DFT results

open-framework Si (Si24) (Cmcm) (+3% biaxial strain in the (100) plane, other dimensions held) was studied in GFN1-xTB (tight binding), where its calculated band gap equals 0.49 eV. Experiment gives unstrained Si (Cmcm) a band gap of 1.29 eV (powder, optical absorption edge).